{"formula": "Ba2SbAs3Bi2", "sg": "#1", "xc": "DFT-r2SCAN", "formation energy [eV per atom]": -0.64}
{"formula": "Pt5Al intermetallic", "sg": "#189", "xc": "optB86b-vdW", "formation energy [eV per atom]": -0.38}
{"formula": "Be2Hg4TeSe5", "sg": "Cm", "xc": "DFT-HSE06", "formation energy [eV per atom]": -0.46}
{"formula": "Ag2HgSbTe4", "sg": "#121", "xc": "DFT-HSE06", "formation energy [eV per atom]": -0.11}
{"formula": "gold indium sulfide (AuInS2)", "sg": "#84", "xc": "MACE-MPA-0 (machine-learned potential)", "formation energy [eV per atom]": -0.38}
{"formula": "Be2Zn3CdSe4Te2", "sg": "#1", "xc": "DFT-PBEsol", "formation energy [eV per atom]": -0.55}
{"formula": "fct iron platinum", "xc": "MACE-MPA-0 (machine-learned potential)", "formation energy [eV per atom]": -0.23, "expt.": "formation enthalpy = -45.9 kJ/mol, or -0.238 eV per atom (give or take 0.02)"}
{"formula": "Ga3SnCN3", "sg": "Pm", "xc": "PET-OMat-S (machine-learned potential)", "formation energy [eV per atom]": -0.11}